Computed values

WOI3 in P4_2/mnm was studied in r²SCAN+rVV10, where its largest local moment equals 0.37 μB, its Js equals 0.00 T and its energy of the lowest non-ferromagnetic order relative to the ferromagnetic state equals -11 meV per magnetic atom. Within DFT-r2SCAN, Ce(CO3)F in P-62m is found to have a largest local moment of 0.94 μB, a Js of 0.16 T and an energy of the lowest non-ferromagnetic order relative to the ferromagnetic state of 0.0 meV per magnetic atom. FeCoSi in Pnma was studied in DFT-PBE, where its largest local moment equals 1.91 μB, its Js equals 0.84 T, its abs((N_↑ − N_↓)/(N_↑ + N_↓)) at EF equals 47 % and its energy of the lowest non-ferromagnetic order relative to the ferromagnetic state equals 17 meV per magnetic atom. Within DFT-r2SCAN, NaCo2GaSe4 in I-42m is found to have a largest local moment of 2.33 μB, a Js of 0.00 T and an energy of the lowest non-ferromagnetic order relative to the ferromagnetic state of -107.5 meV per magnetic atom. Within DFT-r2SCAN, AgRuO3 in Fd-3m is found to have a largest local moment of 1.34 μB, a Js of 0.00 T, an abs((N_↑ − N_↓)/(N_↑ + N_↓)) at EF of 0.0 % and an energy of the lowest non-ferromagnetic order relative to the ferromagnetic state of -57 meV per magnetic atom. murdochite-type Ni6MnO8 in Fm-3m was studied in r²SCAN+U, where its largest local moment equals 2.66 μB, its Js equals 0.24 T and its energy of the lowest non-ferromagnetic order relative to the ferromagnetic state equals -93 meV per magnetic atom. Tl3VCl5 in P6_3/mcm was studied in r²SCAN+rVV10, where its largest local moment equals 2.46 μB, its Js equals 0.00 T and its energy of the lowest non-ferromagnetic order relative to the ferromagnetic state equals -46 meV per magnetic atom. CsV2NSe2 in P4/mmm was studied in r²SCAN+rVV10, where its largest local moment equals 1.27 μB, its Js equals 0.00 T, its abs((N_↑ − N_↓)/(N_↑ + N_↓)) at EF equals 0.0 % and its energy of the lowest non-ferromagnetic order relative to the ferromagnetic state equals -24 meV per magnetic atom. Within DFT-r2SCAN, spinel ZnFeCrO4 in Imma is found to have a largest local moment of 3.91 μB, a Js of 0.32 T and an energy of the lowest non-ferromagnetic order relative to the ferromagnetic state of -64 meV per magnetic atom. Rb2VOF4 in P4mm was studied in DFT-r2SCAN (remark: the magnetic order is undecided), where its largest local moment equals 0.73 μB, its Js equals 0.08 T and its energy of the lowest non-ferromagnetic order relative to the ferromagnetic state equals 0.0 meV per magnetic atom. RbW3O8 in P-3m1 was studied in DFT-r2SCAN, where its largest local moment equals 1.06 μB, its Js equals 0.00 T and its energy of the lowest non-ferromagnetic order relative to the ferromagnetic state equals -105 meV per magnetic atom. NiAlF6 in P4/mmm was studied in r²SCAN+U (remark: the magnetic order is undecided), where its largest local moment equals 1.12 μB, its Js equals 0.12 T, its abs((N_↑ − N_↓)/(N_↑ + N_↓)) at EF equals 100 % and its energy of the lowest non-ferromagnetic order relative to the ferromagnetic state equals 0.0 meV per magnetic atom. RbRuOF4 in P2_1/m was studied in r²SCAN+rVV10, where its largest local moment equals 1.39 μB, its Js equals 0.00 T and its energy of the lowest non-ferromagnetic order relative to the ferromagnetic state equals -182 meV per magnetic atom. Within DFT-r2SCAN, Ag2ZnFeO4 in P2/m (remark: the magnetic order is undecided) is found to have a largest local moment of 3.22 μB, a Js of 0.48 T, an abs((N_↑ − N_↓)/(N_↑ + N_↓)) at EF of 100 % and an energy of the lowest non-ferromagnetic order relative to the ferromagnetic state of -1 meV per magnetic atom. NiMnS2 in P6_3mc was studied in DFT-r2SCAN, where its largest local moment equals 4.17 μB, its Js equals 0.57 T and its energy of the lowest non-ferromagnetic order relative to the ferromagnetic state equals 50 meV per magnetic atom. Ti2Co in I4/mmm was studied in DFT-PBE, where its largest local moment equals 0.57 μB, its Js equals 0.09 T, its abs((N_↑ − N_↓)/(N_↑ + N_↓)) at EF equals 6 % and its energy of the lowest non-ferromagnetic order relative to the ferromagnetic state equals 2 meV per magnetic atom. Measurements on CsMnF4 (P4/n) find an ordered moment of 4 μB (for Mn, 2.2 K, neutron powder diffraction). CsMnF4 in P4/mbm was studied in r²SCAN+U (remark: the magnetic order is undecided), where its largest local moment equals 3.30 μB, its Js equals 0.46 T and its energy of the lowest non-ferromagnetic order relative to the ferromagnetic state equals 0.0 meV per magnetic atom. Within DFT-r2SCAN, Fe3O2(SO4)2 in P-1 is found to have a largest local moment of 3.80 μB, a Js of 0.27 T, an abs((N_↑ − N_↓)/(N_↑ + N_↓)) at EF of 100 % and an energy of the lowest non-ferromagnetic order relative to the ferromagnetic state of -149 meV per magnetic atom. As measured, RbNiF3 (P63/mmc) has a saturation magnetisation of 0.125 T. Within DFT-PBE, cubic RbNiF3 in Pm-3m is found to have a largest local moment of 1.57 μB, a Js of 0.00 T and an energy of the lowest non-ferromagnetic order relative to the ferromagnetic state of -169 meV per magnetic atom. Mg3V2O5 in P21/m was studied in DFT-r2SCAN, where its largest local moment equals 2.12 μB and its energy of the lowest non-ferromagnetic order relative to the ferromagnetic state equals -300 meV per magnetic atom. Within r²SCAN+rVV10, Ba2CuPdO4 in C2/m is found to have a largest local moment of 0.58 μB, a Js of 0.00 T and an energy of the lowest non-ferromagnetic order relative to the ferromagnetic state of -4 meV per magnetic atom. Within DFT-r2SCAN, Hf2Mn3Si in P6_3/mmc is found to have a largest local moment of 2.68 μB, a Js of 0.19 T, an abs((N_↑ − N_↓)/(N_↑ + N_↓)) at EF of 2 % and an energy of the lowest non-ferromagnetic order relative to the ferromagnetic state of -58 meV per magnetic atom. Cr2Pt4Ge in I4/mmm was studied in DFT-PBE, where its largest local moment equals 2.52 μB, its Js equals 0.00 T, its abs((N_↑ − N_↓)/(N_↑ + N_↓)) at EF equals 0.0 % and its energy of the lowest non-ferromagnetic order relative to the ferromagnetic state equals -392 meV per magnetic atom. Experimentally, GdIr2 (MgCu2 type, Fd-3m) has a saturation moment per atom of 2.3 μB (0 K). Within DFT-r2SCAN, GdIr2 in P6_3/mmc is found to have a largest local moment of 7.09 μB, a Js of 1.52 T, an abs((N_↑ − N_↓)/(N_↑ + N_↓)) at EF of 12 % and an energy of the lowest non-ferromagnetic order relative to the ferromagnetic state of 12 meV per magnetic atom.